r2SCAN+rVV10 gives GdSc22CrTe12Se24 (space group Pm, monoclinic) a cell volume per atom of 26.6 A^3/atom.

r2SCAN predicts that HfGe2N4 (space group P-3m1, trigonal) has a cell volume per atom of 12.1 A^3/atom.

As measured, Ni(NO3)2 (Pa-3) has a volume of 10.85 Å³/atom (diffraction). PBEsol gives nickelous nitrate (space group P-1, triclinic) a cell volume per atom of 13.3 A^3/atom.

r2SCAN+U gives Rb2CoAs2O7 (space group P-42_1m, tetragonal) a cell volume per atom of 17.5 A^3/atom.

r2SCAN predicts that SnTaWO7 (space group P2_1/m, monoclinic) has a cell volume per atom of 13.1 A^3/atom.

r2SCAN+U predicts that LiFeSiO4 (space group R3) has a cell volume per atom of 12.0 A^3/atom.

rev-vdW-DF2 gives BiSn5Se6 (space group P21/m) a cell volume per atom of 27.3 A^3/atom.

In the lab, SrBiO2I (Cmcm) shows a volume of 22.80 Å³/atom (diffraction). r2SCAN gives SrBiO2I (space group Cmcm) a cell volume per atom of 23.3 A^3/atom.

r2SCAN gives Zr2WC3 (space group P6_3/mmc, hexagonal) a cell volume per atom of 11.9 A^3/atom.

r2SCAN+rVV10 predicts that Sc3Sb2Se (space group Immm, orthorhombic) has a cell volume per atom of 23.5 A^3/atom.

r2SCAN gives LiCa2Ni2 (space group R-3m, rhombohedral) a cell volume per atom of 25.2 A^3/atom.

r2SCAN+rVV10 predicts that InSb2Se3S3 (space group P-3m1) has a cell volume per atom of 25.8 A^3/atom.

HSEsol predicts that LiP3H2 (space group P6_122, hexagonal) has a cell volume per atom of 16.9 A^3/atom.

r2SCAN+rVV10 gives TiNiAl2 (space group Cmcm, orthorhombic) a cell volume per atom of 14.2 A^3/atom.

In the lab, PbHfO3 (Pbam) shows a volume of 14.10 Å³/atom (100 K, diffraction). r2SCAN predicts that PbHfO3 (space group R-3c) has a cell volume per atom of 13.9 A^3/atom.

r2SCAN+rVV10 predicts that K2Pt2In (space group P-3m1) has a cell volume per atom of 26.4 A^3/atom.